Computed values

| formula | symmetry | case | functional | remark | result | expt. |
|---|---|---|---|---|---|---|
| Zr (zirconium) | Cmcm | - | PET-OMAD-S (machine-learned potential) | - | average volume per atom 22 Å³ per atom | Zr (Im-3m): volume = 23.72 Å³/atom (diffraction) |
| Ni2MnPt2CoFe2 | C2/m | - | DFT (r2SCAN) | doubtful: it includes the strain energy of another functional's geometry | enthalpy of formation -0.2 eV atom⁻¹ | - |
| AlN | F-43m | (110) surface, 13.9 Å film | HSE06@PBE | - | computed energy band gap 4.0 eV | bulk AlN (zinc blende, F-43m): band gap = 5.34 eV (indirect) |
| tetragonal BaFe2As2 | I4/mmm | (101) surface, 3.8 Å film | DFT (PBE) | doubtful | specific surface energy 1.1 J/m² | - |
| ordered Mg0.5Zn0.5O(11-20) | R3m | 9.7 Å film | HSE06@PBE | - | computed direct gap E_g,dir 3.712 eV | Mg0.5Zn0.5O (alloy, P63mc): band gap = 4.5 eV (film) |
| D019 Co3Nb(0001) | - | 8.3 Å film | DFT (PBE) | - | electron work function 5.0 eV | - |
| Ga2In2P3As | R3m | neutral In-on-Ga antisite (next to 1 As and 3 P), 32-atom cell, from the pure elements | PET-OMAD-S (machine-learned potential) | - | ΔE_f 0.2 eV | - |
| RuCo | P-3m1 | (10-10) surface, 4.6 Å film | DFT (PBE) | - | specific surface energy 2.4 J/m² | - |
| B1 indium mononitride(001) | - | 4.6 Å film | DFT (PBEsol) | - | electron work function 4.3 eV | - |
| ordered In0.25Ga0.75As | Amm2 | neutral As vacancy defect (next to 2 Ga and 2 In), 32-atom cell | DFT (r2SCAN) | - | mean radial displacement of the defect's first coordination shell (positive outward) -0.250 Å; maximum host-atom displacement 0.562 Å | - |
| ordered Ga0.5Al0.5Sb | R3m | Zn dopant on a Ga site, 14.3% Zn | DFT (PBE) | - | unit-cell parameter a 4.387 Å; lattice parameter c 21.57 Å; average distance from the dopant site to its 4 nearest neighbors 2.657 Å; relative change in volume per atom -0.578 % | - |
| W2TaSi6 | C2/m | neutral Si vacancy defect (next to 5 Si and 5 W), 27-atom cell, from the pure elements | DFT (r2SCAN) | - | ΔE_f 2.8 eV | - |
| In4AlAs2Sb3 | R3m | (11-20) surface, 6.8 Å film | DFT (PBE) | - | mean nearest-neighbor separation 2.698 Å; height difference between the highest and lowest nuclei in the film 5.281 Å; min. internuclear distance 2.649 Å | - |
| InLiAsCl(11-20) | R3m | 4.2 Å film | PBE+D4 | - | E_vac − E_CBM 3.2 eV | - |
| BeI2 | C2/c | Li substituting for Be, 1 in 10 | optB88-vdW | doubtful: it includes the strain energy of another functional's geometry | substitution energy -0.6 eV | - |
| Sb | Im-3m | - | PET-OMat-S (machine-learned potential) | - | modulus of rigidity (Hill average) 17.27 GPa; Young's modulus E in the Hill approximation 47.39 GPa; elastic stiffness c11 82.17 GPa; elastic stiffness c12 51.33 GPa; elastic stiffness c44 18.64 GPa; VRH Poisson's ratio 0.372 | Sb (R-3m): Young's modulus = 77.9 GPa (298 K), Poisson's ratio = 0.33 (293 K); Sb (trigonal, R-3m): shear modulus = 20 GPa |